First-principles data

With GGA-PBEsol, we obtain for anatase HfO2 in I41/amd (at 6 GPa) (remark: without LO-TO splitting) a top optical phonon of 689 cm⁻¹. Experiment gives HfO2 (P21/c) at ambient pressure a highest zone-centre phonon of 773 cm⁻¹ (Raman scattering).
With HSE12, we obtain for Cs$_{2}$CaGeCl$_{6}$ in Fm$\bar{3}$m, No. 225 a calculated band gap of 5.06 eV.
Calculations on Mg$_{2}$LuAg in F$\bar{4}$3m, No. 216 with GGA-PBEsol yield a calculated band gap of 0.00 eV.
With GGA-PBEsol, we obtain for monoclinic Sc$_{2}$O$_{3}$ (uniaxial strain ε = +1.5% along [001]) a static permittivity of 25.1. Experimentally, unstrained Sc2O3 (bixbyite, Ia-3) has a static permittivity of 14.
Calculations on Mg$_{2}$Zn$_{2}$SSe$_{3}$ in Pmm2, No. 25 with GGA-PBEsol yield an energy of formation of -0.97 eV per atom.
Calculations on La$_{2}$Rh in R$\bar{3}$m, No. 166 with GGA-PBEsol (remark: doubtful: it relaxed to a cell whose proportions differ from the given one's by over 8%) yield a bulk modulus of 28 GPa.
With HSE06, we obtain for Ga$_{5}$N$_{4}$P in R3m, No. 160 a volume of 12.9 Å³ per atom.
Calculations on TiCrRu2Ir4 in P4/mmm, #123 with r²SCAN yield a density of states within about 0.4 eV of the Fermi level of 0.791 states/eV per atom and a highest zone-centre vibration of the computed cell of 258.9 cm⁻¹.